DFT results

NiVTe4 (P21/m), (010) surface, 5.4 Å film | GGA-PBEsol | surface formation energy: 0.56 J m⁻²
monoclinic CoC2N2S2 (C2/m), ultrathin sheet, thickness of 2 layers | GGA-PBE | work function: 4.70 eV
BaSr2Ti3O9 (P4/mmm), neutral O interstitial, 30-atom cell, from the pure elements | GGA-PBEsol (remark: doubtful: the cell's symmetry or starting geometry may have kept it from a lower structure) | formation energy: 4.40 eV
rhombohedral CdMnTe2 (R3m), (11-20) surface plane, 4.6-Å-thick slab | GGA-PBE (remark: not the ground state) | electron affinity: 4.12 eV
monoclinic Ge2SeTe (Cm) | HSE06@PBE | theoretical direct gap Eg,dir: 1.005 eV
rhombohedral InGaSe2 (R3m), Pb-for-Ga substitution (Pb_Ga), doped with 14.3% lead, biaxially strained by +2% in the ordered crystal's own (0001) plane | PBE+D3(BJ) (remark: doubtful) | total magnetization of the cell: 0.450 μB | maximum local spin moment: 0.044 μB
trigonal ZnSiN2 (P3m1), Cu-for-Zn substitution (Cu_Zn), site fraction 1/9 | GGA-PBEsol (remark: doubtful: the moment doesn't fit the electron count, so bands are partly filled on this k-mesh) | total magnetization of the cell: 0.838 μB | maximum local spin moment: 0.262 μB
SiSn (R3m), Ga substituting for Si (next to 3 Si and 1 Sn), 25% Ga | TPSS | electronic DOS in a window of about ±0.4 eV centered on the Fermi energy: 0.241 states/eV per atom
CaHF (F-43m), (110) surface, 11.5 Å film | r²SCAN | electron affinity: 0.53 eV
simple cubic Ge, (111) surface plane, 9.2-Å-thick slab | GGA-PBE | work function: 4.08 eV; vs expt.: Ge (Fd-3m): work function 4.8 eV (single crystal, (111) face, photoelectric)
Nb2C, (10-10)-oriented film, thickness t ≈ 8 Å | r²SCAN | electronic DOS in a window of about ±0.2 eV centered on the Fermi energy: 0.744 states/eV per atom
monoclinic NaLi3Al4O8 (C2) | GGA-PBEsol | electron band mass: 0.46 m0
rhombohedral Cd2PCl (R3m), neutral antisite Cl on the P sublattice (Cl_P), 28-atom cell, chemical potentials of the pure elements | MACE-MPA-0+D3(BJ) (machine-learned potential) | formation energy: -2.21 eV
rhombohedral CdZnS2 (R3m), neutral Zn vacancy (V_Zn), cell size N_atoms = 28 | GGA-PBE (remark: doubtful) | total magnetization of the cell: 0.359 μB | maximum local spin moment: 0.034 μB
scheelite-type PbWO4 | WC | ΔEf: -1.97 eV per atom; vs expt.: formation enthalpy -1121 kJ/mol (298 K, Kubaschewski's thermochemical tables)
orthorhombic LaP3O9 (C222_1) | r²SCAN | ΔEf: -2.79 eV per atom
TiSi2C3 (P63mc) | GGA-PBE | Hill-averaged shear modulus GH: 89.81 GPa | Hill-averaged Young's modulus: 232.6 GPa | second-order elastic constant C11: 374.2 GPa | second-order elastic constant C12: 105.4 GPa
monoclinic Ta3Ge5Si (C2), (001) surface plane, 20.3-Å-thick slab | GGA-PBE | surface formation energy: 1.66 J m⁻²
rhombohedral SrCu4As2 (R-3m), Se-for-As substitution (Se_As), site fraction 1/8 | optB88-vdW | electronic DOS in a window of about ±0.4 eV centered on the Fermi energy: 0.208 states/eV per atom
Pb6S5Se (C2/m), (010) surface, 12.6 Å film | GGA-PBEsol | electron affinity: 3.62 eV
epsilon-InSe (P-6m2), neutral H interstitial, under -2% of biaxial strain in the (0001) plane, 32-atom cell | PBE+D3(BJ) (remark: doubtful: the moment doesn't fit the electron count, so bands are partly filled on this k-mesh) | total magnetization of the cell: 0.556 μB | maximum local spin moment: 0.061 μB
2H-MoTe2, As-for-Te substitution (As_Te), site fraction 1/16 | PET-OMat-S (machine-learned potential) (remark: doubtful: it includes the strain energy of another functional's geometry) | substitution energy: 0.62 eV
Sc2InAlO6 (R3), Ce substituting for Sc (site 1 of 2), 1 in 8 | GGA-PBEsol | theoretical largest eigenvalue gap in the neighborhood of the Fermi level: 3.471 eV | theoretical E_LUMO − E_HOMO: 0.000 eV
4H-Ag (P63/mmc), (0001) surface, 7.0 Å film | LDA (remark: doubtful: it includes the strain energy of another functional's geometry) | surface formation energy: 1.21 J m⁻²; vs expt.: Ag (Fm-3m): mean surface energy 1.14 J/m² (crystal-vapor)